First-principles data

BaSrAuGa (space group R3m) / PET-MAD-S 1.6 (machine-learned potential) / enthalpy of formation -0.60 eV/atom
BeZn₂CdTe₄ (space group Pm) / PET-MAD-S 1.6 (machine-learned potential) (remark: without LO-TO splitting) / highest Γ-point phonon frequency 420 cm⁻¹
Ca4ClF3At4 (space group I-42m) / r2SCAN+D3(BJ)-ATM (remark: doubtful: the cell and its end members may not have kept one structure) / mixing enthalpy with respect to P4/nmm CaFAt and P4/nmm CaClAt 49.71 meV/atom
SrO₂ (space group P4₂/mnm) / PBEsol / atomic volume 14.9 Å3/atom; vs lab value: SrO2 (I4/mmm): volume 13.76 Å³/atom (diffraction)
Sc₂InGa₂N₅ (space group C2/m) / r2SCAN / ⟨d⟩ from the Ga site to its 6 NNs 2.173 Å
Ti3GaN (space group P4/mbm) / r2SCAN / enthalpy of formation -1.11 eV/atom
YNiSb (space group P6₃/mmc) / PBEsol (remark: without LO-TO splitting) / highest Γ-point phonon frequency 250 cm⁻¹
NaSr₂AcSe₄ (space group P2/m) / MACE-MPA-0 (machine-learned potential) / enthalpy of formation -1.89 eV/atom
Y₆WO₁₂ (space group R3̄) / r2SCAN / a-axis length 9.762 Å / unit cell dimension c 9.324 Å / mass density 5.886 g cm⁻³ / average nearest-neighbor distance ⟨dNN⟩ 2.093 Å / average distance between Y and its 7 nearest neighbours 2.349 Å; vs lab value: a = 9.751, c = 9.309 Å (diffraction); Y6WO12 (Fm-3m): density 6000 kg/m³
TiSiC₂ (space group P3m1), P = 9 GPa / HSE06 / calculated minimum direct band gap 1.661 eV
YZrIr₂Al (space group I4̄m2), +1.2% uniaxial deformation along [001] / PET-OMat-S (machine-learned potential) (remark: without LO-TO splitting) / highest Γ-point phonon frequency 334 cm⁻¹
HfTi₂Al₄ (space group I4/mmm) / PET-OMAD-S (machine-learned potential) / atomic volume 16.7 Å3/atom
CuGeF₆ (space group P1̄), -1.5% biaxial strain parallel to (001) / HSE06 / maximum distance from Cu to its first-shell neighbors 1.937 Å
MgLa₂HfO₆ (space group C2/m) / DD-RSH-CAM / calculated band gap 6.87 eV
Ti₃C (space group Cmmm) / MACE-MPA-0 (machine-learned potential) / lowest zone-center optical phonon frequency (negative if imaginary) 131.9 cm⁻¹
Y₃As₂Bi (space group P3̄m1), +0.8% biaxial strain parallel to (0001) / HSE06 (remark: without LO-TO splitting) / highest Γ-point phonon frequency 207 cm⁻¹
RbMoTeO₆ (space group P312), +1% uniaxial deformation along [0001] / r2SCAN / mean density of states in a window of roughly ±0.2 eV centred on EF 0.208 states/eV per atom
Rb₂AgNbO₄ (space group I4̄2m) / PBEsol / enthalpy of formation -1.78 eV/atom
Ag₂CoSn (space group P6₃/mmc), constrained to the Mg₂CoSn lattice / mTASK / net spin moment 0.43 Bohr magnetons per atom
KZrO3 (space group C2/m) / r2SCAN+D3(BJ) / atomic volume 14.3 Å3/atom
InSn₂Te₃ (space group P3̄m1) / mBEEF / enthalpy of formation -0.24 eV/atom
ScPdSi (space group P6₃/mmc) / PBEsol / lowest zone-center optical phonon frequency (negative if imaginary) -69.10 cm⁻¹
NaRhSe₂ (space group P3̄m1) / PBEsol / atomic volume 20.2 Å3/atom
SrGeF₆ (space group Fm3̄m) / rev-vdW-DF2 / atomic volume 19.1 Å3/atom
Mg4CuGa (space group I422), +1.5% biaxial strain in the (100) plane / HSE03 / atomic volume 19.6 Å3/atom
Pd₂In₃ (space group P3̄m1) / TM / atomic volume 19.6 Å3/atom
davemaoite (CaSiO₃) (space group Pm3̄m), +4.5% biaxial strain parallel to (110) / CHGNet 0.3.0+D3(BJ) (machine-learned potential) / lowest zone-center optical phonon frequency (negative if imaginary) 56.18 cm⁻¹
Li₅NBr₂ (space group Immm) / PBEsol / atomic volume 16.8 Å3/atom
BaPdSnSi2 (space group I4mm), +3% shear strain between [001] and [110] / PBEsol / mean density of states in a window of roughly ±0.2 eV centred on EF 0.351 states/eV per atom / strain energy Es 2.942 meV/atom / τ 1.429 GPa
GdCuMnGe2 (space group I-4m2) / r2SCAN / mean density of states in a window of roughly ±0.2 eV centred on EF 0.390 states/eV per atom / degree of spin polarisation around EF -38.95 % / arithmetic mean of the Voigt and Reuss shear moduli 57.20 GPa / E_VRH 143.5 GPa / elastic stiffness coefficient c11 174.7 GPa / elastic stiffness coefficient c12 43.91 GPa
HfPdAuGa (space group F4̄3m) / LDA / mean density of states in a window of roughly ±0.2 eV centred on EF 0.417 states/eV per atom / ⟨vF⟩ 6.452 10⁵ m/s
La₃Y₃Hg₃Mg₂Al (space group Imm2) / HSEsol / atomic volume 27.2 Å3/atom